Simulation summary

Task: estimate the HSE06 hybrid DFT result for HfGe2TiO8 in C2/m (+1% biaxial strain in the (010) plane).
Answer: theoretical lowest direct band-gap energy E<sub>dir</sub> 3.082 eV

Q: What does rSCAN give for YTiO<sub>3</sub> in P6<sub>3</sub>/mmc, hexagonal?
A: The magnetization M is 0.1 μ_B/atom.
In experiments on YTiO3 (orthorhombic GdFeO3-type perovskite, Pnma), the saturation moment per atom is 0.16 μB (single crystal, magnetometry).

Q: What does rVV10 give for SnSi<sub>2</sub>O<sub>6</sub> in C2, monoclinic?
A: The directional harmonic mean hole mass ⟨1/m<sub>h</sub>*⟩⁻¹ is 2.900 m_0.

Task: estimate the DFT-LDA result for Sr2RuSnO6 in C2/m (+2% biaxial strain in the (100) plane).
Answer: magnetization M 0.2 μ_B/atom

Task: estimate the DFT (PBE) result for Pd<sub>2</sub>Ni<sub>5</sub>Au<sub>3</sub>B<sub>2</sub> in F-43m, cubic.
Answer: mean atomic volume 13 A^3/atom

Q: What does r2SCAN meta-GGA give for ZrVC2 in R-3m?
A: The D<sub>calc</sub> is 6.335 g/cc, the mean distance to the closest neighbouring atom is 2.181 angstrom, the length of lattice vector a is 3.138 angstrom, the c-axis lattice parameter is 15.32 angstrom and the average nearest-neighbor distance at the 6-coordinate V site is 2.142 angstrom.

Q: What does r2SCAN meta-GGA give for Mg<sub>2</sub>Cd<sub>2</sub>ZnHgTe<sub>6</sub> in C2, monoclinic?
A: The smallest first-neighbour distance of cadmium is 2.825 angstrom and the d<sub>max</sub> from Cd to its first coordination shell is 2.838 angstrom.

Task: estimate the DFT (PBEsol) result for In<sub>2</sub>GaN<sub>3</sub> in Pm, monoclinic (ε_[010] = -1.2%, uniaxial).
Answer: length of lattice vector a 5.956 angstrom, lattice parameter b 3.358 angstrom, c-axis lattice parameter 8.382 angstrom, D<sub>calc</sub> 6.764 g/cc, mean distance to the closest neighbouring atom 2.032 angstrom and smallest first-neighbour distance of gallium 1.957 angstrom